Calculated properties

Pb3S2Te (Immm) by PET-OMAD-S (machine-learned potential) => average volume per atom 28 A^3/atom
Sc3PbO (Pm-3m) by PBEsol => average volume per atom 17 A^3/atom
cobaltous sulfide (P4_2/mmc) by PBEsol => average volume per atom 14 A^3/atom; vs observed: CoS (P63/mmc): volume 12.66 Å³/atom (diffraction)
YTaGe (P4/nmm) by GAM => average volume per atom 21 A^3/atom
Ni2AuIn (P4/mmm) by PBEsol => average volume per atom 14 A^3/atom
SrMnSn (P4/nmm), at 2 GPa by GAM => average volume per atom 28 A^3/atom; vs observed: SrMnSn (P4/nmm) at ambient pressure: volume 27.89 Å³/atom (diffraction)
VSn2S4Se2 (Cm), treated as non-magnetic by rVV10 => average volume per atom 24 A^3/atom
Mn2Ru5RhGa4 (Cm) by r2SCAN (remark: not the ground state) => average volume per atom 13 A^3/atom
HfZr2Zn3 (I4/mmm), I4/mmm ordered phase, 67% dissimilar pairs by PET-OMAD-S (machine-learned potential) => average volume per atom 18 A^3/atom
Ga2Al2N3P (R3m), +1% biaxial strain in the (0001) plane by PBEsol => average volume per atom 13 A^3/atom
In2Al2P3Sb (Cm) by MACE-MPA-0+D3(BJ) (machine-learned potential) => average volume per atom 24 A^3/atom
Nb7Co6 (R-3m), uniaxially strained by +1.5% along [11-20] by PET-OMat-S (machine-learned potential) => average volume per atom 15 A^3/atom
MoIrRh3Ni3 (P-4m2) by PBEsol => average volume per atom 13 A^3/atom
C23H11F5O2S2 (P-1), 1 GPa by rVV10 => average volume per atom 10 A^3/atom; vs observed: C23H11F5O2S2 (P-1) at ambient pressure: volume 11.21 Å³/atom (293 K, diffraction)
Na5AgAs2S8 (Pm) by PET-OMAD-S (machine-learned potential) => average volume per atom 25 A^3/atom
Sc2FeAlC (P4/mmm) by r²SCAN+rVV10 => average volume per atom 15 A^3/atom
elemental silicon-II by OFR2 => average volume per atom 15 A^3/atom; vs observed: Si (Fd-3m): volume 20.02 Å³/atom (diffraction)
zinc dioxide (I4_1/amd) by PET-OMAD-S (machine-learned potential) => average volume per atom 12 A^3/atom
Cd3PtGa3Ge2 (P-62m), 9 GPa by MS-B86bl => average volume per atom 17 A^3/atom
Ag4InSn2Sb (Pmm2) by PET-OMat-S (machine-learned potential) => average volume per atom 23 A^3/atom
MgSe (R3m) by PBEsol => average volume per atom 26 A^3/atom
tricopper nitride (Pm-3m), (110)-plane biaxial strain: +0.8% by r²SCAN+D3(BJ)-ATM => average volume per atom 14 A^3/atom; vs observed: unstrained Cu3N (Pm-3m): volume 13.87 Å³/atom (diffraction)
SnSb2Te4 (R-3m), 6 GPa by rev-vdW-DF2 => average volume per atom 29 A^3/atom; vs observed: SnSb2Te4 (R-3m) at ambient pressure: volume 31.94 Å³/atom (diffraction)
TiIr2 (Cmmm) by OFR2 => average volume per atom 14 A^3/atom